ordered Mg₀.₆Hg₀.₄Se [R3m] by PET-OMAD-S (machine-learned potential) -> Voigt–Reuss–Hill shear modulus 12.54 GPa, VRH-averaged elastic modulus E 34.59 GPa, elastic stiffness c11 69.95 GPa, elastic stiffness c12 40.63 GPa, elastic stiffness c13 34.63 GPa, elastic stiffness c33 68.83 GPa
ZnB₂GeO₆ [R3̄] by PBEsol -> Voigt–Reuss–Hill shear modulus 84.39 GPa, VRH-averaged elastic modulus E 218.4 GPa, elastic stiffness c11 393.6 GPa, elastic stiffness c12 140.0 GPa, elastic stiffness c13 92.14 GPa
RbK₂ScCl₆ [R3̄], ε_[112̄0] = +1%, uniaxial by LDA -> elastic strain energy 0.157 meV/atom, uniaxial stress (+ tensile, − compressive) 0.171 GPa
SbB3P2As2 [P3m1] by PBEsol -> mean density of states in a window of roughly ±0.2 eV centred on E_F 0.127 states/eV per atom, Voigt–Reuss–Hill shear modulus 45.49 GPa, VRH-averaged elastic modulus E 117.5 GPa, elastic stiffness c11 269.7 GPa, elastic stiffness c12 63.36 GPa, elastic stiffness c13 9.25 GPa
ordered KIn₀.₅Ga₀.₅H₂ [Amm2] by PBEsol0 -> S-wave velocity of the polycrystalline material 2.002 km/s, Debye temperature (elastic) 246.4 K
MnCuGa [P63/mmc] by PBEsol -> lowest zone-center optical phonon frequency (negative if imaginary) 66.92 cm^-1
VPd₃ [Pm3̄m] by HSE06 (remark: not the ground state; doubtful; without LO-TO splitting) -> highest phonon wavenumber at q = 0 (without LO–TO splitting) 197 cm^-1
TaNi₂Al [P4/mmm] by HSE06 -> elastic stiffness c33 292.6 GPa, elastic stiffness c44 128.8 GPa, Poisson's ratio (Hill) 0.320, isotropic aggregate V_P 5.382 km/s, S-wave velocity of the polycrystalline material 2.768 km/s, Debye temperature (elastic) 394.3 K; vs lab value: TaNi2Al (Fm-3m): Debye temperature 299 K (calorimetric, low-temperature specific heat)
AcBr₂I [Cmcm] by PBE0-1/3 -> computed band gap E_g 5.05 eV
ordered HfRhAs₀.₅P₀.₅ [P4̄m2] by DD-RSH-CAM -> computed band gap E_g 1.17 eV
Sc3Ir2Sn3 [P-62m] by GAM -> ΔE_f -0.58 eV per atom
ordered CdSi₀.₅Ge₀.₅P₂ [I4̄] by PBEsol -> orientationally averaged effective hole mass (harmonic average) 0.234 mₑ, Voigt–Reuss–Hill shear modulus 38.57 GPa, VRH-averaged elastic modulus E 99.33 GPa, ω_max(Γ) of the simulation cell 459.2 cm^-1, energy relative to the composition-weighted average of CdGeP₂ and CdSiP₂ in their I4̄2d forms -0.036 meV/atom, Poisson's ratio (Hill) 0.288
La₂Ti₂O₇ [C2/m] by LDA+U -> orientationally averaged effective hole mass (harmonic average) 1.521 mₑ
HfAuCu4 [F-43m], +1% biaxial strain in the (001) plane by HSE06 -> computed band gap E_g 0.00 eV
Cs2AgI [P4/mmm] by PBEsol -> elastic stiffness c13 6.32 GPa, elastic stiffness c33 19.82 GPa, elastic stiffness c44 7.47 GPa, Poisson's ratio (Hill) 0.229, isotropic aggregate V_P 2.081 km/s, S-wave velocity of the polycrystalline material 1.234 km/s
KLi₂BN₂ [I4/mmm] by HSE06+BSE -> binding energy of the first direct exciton 0.938 eV, index of refraction at 589 nm (excitons included) 1.964